FeHfZrS5 (P21/c) by HSE06+D3 -> largest local moment 3.26 μB, μ_0M_s 0.00 T
MgMnScO4 (Imma) by r²SCAN+U -> largest local moment 3.40 μB, μ_0M_s 0.00 T, E(lowest non-FM order) − E(FM) -38 meV per magnetic atom
trigonal TiV2O4 (P-3m1) by DFT (r2SCAN) -> largest local moment 2.19 μB, μ_0M_s 0.00 T, E(lowest non-FM order) − E(FM) -148 meV per magnetic atom
layered lithium chromite by r²SCAN+U+rVV10 -> largest local moment 2.40 μB, μ_0M_s 0.00 T, E(lowest non-FM order) − E(FM) -49 meV per magnetic atom; vs measured: ordered moment 2.68 μB (for Cr, neutron diffraction)